DFT results

RhIn2 (space group Fm-3m)
functional: LDA
electronic DOS in a window of about ±0.2 eV centered on the Fermi energy: 0.525 states/eV per atom
average Fermi velocity: 8.287 10⁵ m/s

MnBi2O6 (space group P-31m), using the MgBi2O6 cell parameters
functional: r²SCAN
remark: doubtful: the cell's symmetry or starting geometry may have kept it from a lower structure
maximum local spin moment: 2.990 μB

β-Mn2V2O7, -1.6% isotropic strain within the (001) plane
functional: HSE06
maximum local spin moment: 4.362 μB
strain energy per atom: 2.141 meV per atom
average in-plane normal stress (+ tensile, − compressive): -1.646 GPa
experiment: unstrained Mn2V2O7 (alpha, triclinic, P-1): ordered moment = 5.19 μB (single crystal, for Mn, 4 K, single-crystal neutron diffraction refinement)

SrRh2S6 (space group P-31m)
functional: LDA
computed band gap Eg: 0.0 eV

CsCuBr3 (space group I4/mmm), +0.8% uniaxial deformation along [001]
functional: PBEsol
strain energy per atom: 0.105 meV per atom
axial stress under uniaxial loading (tensile positive): 0.196 GPa

ZnS (space group P3m1), under 6 GPa pressure
functional: HSE06
volume change: -6.669 %

C7H3F2N (space group P21/m)
functional: r2SCAN+D3(BJ)
smallest first-neighbour distance of nitrogen: 1.156 Å
maximum first-shell bond length around nitrogen: 1.156 Å

U2PtC2 (space group I4/mmm)
functional: LDA
electronic DOS in a window of about ±0.2 eV centered on the Fermi energy: 1.834 states/eV per atom
spin polarization near EF: 59.13 %
maximum local spin moment: 0.778 μB

TiTa3CN3 (space group P3m1)
functional: MACE-MPA-0 (machine-learned potential)
elastic modulus C44: 116.2 GPa
νH: 0.338
longitudinal sound speed in the polycrystalline material: 6.017 km s⁻¹
transverse sound velocity vt of the polycrystalline aggregate: 2.979 km s⁻¹
θD^el: 452.8 K

TaPd (space group R-3m)
functional: SevenNet-0 (machine-learned potential)
G_VRH: 33.57 GPa
Young's modulus E in the Hill approximation: 95.67 GPa
relative energy vs. the P4/nmm polymorph: 253.7 meV per atom
νH: 0.425
longitudinal sound speed in the polycrystalline material: 4.247 km s⁻¹
transverse sound velocity vt of the polycrystalline aggregate: 1.533 km s⁻¹

Fe13Ni (space group Amm2), -1.5% isotropic strain within the (100) plane
functional: PBEsol
remark: doubtful
volume per atom: 10 Å³ per atom

Y3Pt2Au3 (space group P-62m)
functional: HSE06
electronic DOS in a window of about ±0.2 eV centered on the Fermi energy: 0.497 states/eV per atom

RuCo5 (space group Cmmm)
functional: MACE-MPA-0 (machine-learned potential)
G_VRH: 109.1 GPa
Young's modulus E in the Hill approximation: 277.1 GPa
νH: 0.270
longitudinal sound speed in the polycrystalline material: 6.027 km s⁻¹
transverse sound velocity vt of the polycrystalline aggregate: 3.383 km s⁻¹
θD^el: 496.7 K

Fe3CoNi12 (space group P4/mmm)
functional: r²SCAN
electronic DOS in a window of about ±0.4 eV centered on the Fermi energy: 0.746 states/eV per atom
spin polarization near EF: -61.83 %
maximum local spin moment: 3.172 μB

ordered In0.2Al0.8P0.4As0.6 (space group I-4m2)
functional: PBEsol
lowest zone-center optical phonon frequency (negative if imaginary): 52.73 cm-1

PdPtSe2O6 (space group P-1), -1% uniaxial deformation along [001]
functional: B1WC
computed min. direct gap: 2.717 eV

Cu3Pb3Se5Te (space group P3m1)
functional: HSE06
electronic DOS in a window of about ±0.4 eV centered on the Fermi energy: 0.431 states/eV per atom

La2CuSn6 (space group Amm2), +3% biaxial strain in the (001) plane
functional: r2SCAN-L
electronic DOS in a window of about ±0.2 eV centered on the Fermi energy: 0.327 states/eV per atom

Sn2GeSe6, ultrathin sheet, both in-plane lattice constants changed by -0.5%
functional: PBEsol+D3(BJ)
strain energy per atom: 0.616 meV per atom
avg. in-plane σ2D (tension > 0): -0.471 N/m

orthorhombic BaCu2Se2, +1.2% isotropic strain within the (001) plane
functional: MACE-MPA-0 (machine-learned potential)
strain energy per atom: 1.702 meV per atom
average in-plane normal stress (+ tensile, − compressive): 0.984 GPa

Mg2Cd5S5Se2 (space group R3m)
functional: HISS
computed band gap Eg: 1.3 eV

In3Al2As2Sb3 (space group Cm)
functional: AK13
computed band gap Eg: 0.9 eV

ScAuTe2 (space group R-3m)
functional: r²SCAN
remark: doubtful: the cell is unstable against strain in DFT
elastic modulus C11: 93.25 GPa
elastic modulus C12: 48.64 GPa
elastic modulus C13: 52.34 GPa
elastic modulus C33: 87.23 GPa
elastic modulus C44: -42.62 GPa

CoCu5Pd3 (space group Imm2), under 5 GPa pressure
functional: PBEsol
maximum first-shell bond length around palladium: 2.666 Å
volume change: -2.568 %